First-principles data

evGW0 predicts that BiKCs$_2$ (P6$_3$/mmc, hexagonal) has a theoretical bandgap energy of 0.82 eV.
DFT (r2SCAN) predicts that Bi$_3$PdBa (I4mm, tetragonal) has a net magnetic moment μ of 0.00 Bohr magnetons per atom.
DFT (PBE) gives Ce2OsIr2Pd (C2/m) a density ρ of 14.32 g/cm³, a ΔE vs. competing phases of 99 meV per atom, a cohesive energy of 6.48 eV atom⁻¹ and a DOS(E$_F$) of 1.88 per eV per atom.
r2SCAN+rVV10 predicts that KRbI$_2$Br$_4$ (P2/m, monoclinic) has an average volume per atom of 37.2 Å3/atom.
hybrid DFT (HSE06) gives Lu$_2$O$_2$IBr (P4/nmm, tetragonal) a theoretical bandgap energy of 4.20 eV.
DFT (r2SCAN) gives PdBa$_2$ (R$\bar{3}$m, rhombohedral) a density ρ of 4.55 g/cm³, a ΔE vs. competing phases of -21 meV per atom, a cohesive energy of 3.18 eV atom⁻¹ and a DOS(E$_F$) of 0.47 per eV per atom.
PBEsol, from the Fermi surface predicts that ZrB$_{12}$ (Fm$\bar{3}$m, cubic) has a mean plasma frequency of 6.57 eV. Experimentally, ZrB12 (Fm-3m) has a plasma energy of 5.5 eV (25 K, fit to reflectivity and ellipsometry).
r2SCAN, for the best-conducting or the mean polarisation predicts that GaCaN (P4/nmm, tetragonal) has a photon energy at which the interband ε$_2$ reaches 1 for the best-conducting or the mean polarization of 0.52 eV.
r2SCAN+U gives perovskite KNiF3 (Pm-3m) a largest site-resolved magnetic moment of 1.74 μB, a volume magnetization μ$_{0M}$ of 0.00 T and an energetic preference for ferromagnetism over the lowest-lying alternative ordering of -72 meV per magnetic atom. Experimentally, it has an ordered moment of 2.2 μB (cubic, for Ni, 4.2 K).
phonons alone in r2SCAN, at 300 K gives delafossite PdCoO$_2$ a r2SCAN electron mean free path at 300 K of 45.8 nm.
rev-vdW-DF2 gives NH$_3$OF$_4$ (R3, rhombohedral) an average volume per atom of 13.7 Å3/atom.
r2SCAN+D4 gives Mo$_2$BTeSe$_4$ (P3m1, trigonal) an average volume per atom of 20.7 Å3/atom.
DFT (r2SCAN) predicts that chalcopyrite GaLiSe$_2$ has a density ρ of 4.17 g/cm³, a ΔE vs. competing phases of -83 meV per atom and a cohesive energy of 3.43 eV atom⁻¹. In the lab, GaLiSe2 (Pna21) shows a density of 4.24 g/cm³ (single crystal, calculated from X-ray cell).
r2SCAN+D4 predicts that Bi$_2$YO$_3$Cl$_3$ (P2$_1$/m, monoclinic) (remark: without LO-TO splitting) has a highest-frequency Γ mode without LO–TO splitting of 530 cm⁻¹.
r2SCAN+rVV10 predicts that Ga$_3$InSe$_4$ (Pm, monoclinic) has an average volume per atom of 25.7 Å3/atom.
PET-OMAD, Reuss's bound at 300 K (on a structure that the potential relaxed and DFT didn't) gives MgNb2S4 (Pm) a MLIP-predicted bulk modulus (Reuss average) at 300 K of 79 GPa.
hybrid DFT (HSE06) predicts that SiPCl (R3m, rhombohedral) has a theoretical smallest direct band-gap energy E$_g$,dir of 3.30 eV.
DFT (r2SCAN) predicts that SrCuZnH (P4/nmm) has a net magnetic moment μ of 0.00 Bohr magnetons per atom.
DFT (PBEsol) predicts that CaAs (P-62m) (wavelength: 633, thickness: 10) (remark: only rough, in a semimetal) has a ratio of the second-largest to the largest principal plasma energy of 0.31.
DFT (r2SCAN) gives AgYTe$_2$ (P$\bar{4}$2$_1$m, tetragonal) an electronic contribution to the dielectric constant of 9.76.
a learned potential, Reuss's bound at 300 K, on a structure that the potential relaxed and DFT didn't gives YSi (Pnma) a MLIP-predicted bulk modulus (Reuss average) at 300 K of 76.2 GPa.
hybrid DFT (HSE06) predicts that BeLi$_2$SbH (R3m, rhombohedral) has a ΔE$_f$ of -0.30 eV atom⁻¹.
DFT (r2SCAN) predicts that wurtzite-stannite HgCu$_2$GeS$_4$ has a density ρ of 5.51 g/cm³, a ΔE vs. competing phases of 1 meV per atom and a cohesive energy of 3.37 eV atom⁻¹. In experiments on HgCu2GeS4 (Pmn21), the density is 5.526 g/cm³ (wurtz-stannite, 300 K, X-ray).
r2SCAN+rVV10 predicts that PtNa$_2$Te$_2$ (Immm, orthorhombic) has a frequency of the lowest-lying optic mode at the zone centre of 39 cm⁻¹ and a highest zone-centre vibrational frequency including the LO shift of 207 cm⁻¹.